crystal	symmetry	expt.	method	bulk modulus B_0 [GPa]
Au3Se4Te6	P-1, #2	-	r2SCAN+rVV10	27
Zr16CoSi7	I422	-	r²SCAN	126
Ca2Ga2O5	Ima2, #46	-	r2SCAN+rVV10	149
CaMg6Zn2	P4/mmm, #123	-	r²SCAN	41
GeMnTm	P-62m, #189	-	r²SCAN	86
KP3Si2	C2/c, #15	-	r²SCAN	46
Ag3Ca3F18La2Sb	P3, #143	-	r²SCAN	74
SSiZr	P4/nmm, #129	bulk modulus 141 GPa (tetragonal PbFCl-type, high-pressure synchrotron XRD)	r2SCAN+rVV10	137
CdGeK	P21/c, #14	-	r²SCAN	28
AuCu6Ge	P-6m2, #187	-	r2SCAN+rVV10	160
NSiV3	Cmcm, #63	-	r2SCAN+rVV10	242
BeRu2Ta	Fm-3m, #225	-	r²SCAN	251
GeLi2Te4Tl2	Ibam, #72	-	r2SCAN+rVV10	20
CaGa2Sb2	R-3m, #166	-	r²SCAN	48
B8Pd15Ti	Cm, #8	-	r²SCAN	180
double perovskite Ba2MgWO6	Fm-3m	bulk modulus 137 GPa (powder, high-pressure equation of state)	r2SCAN+rVV10	141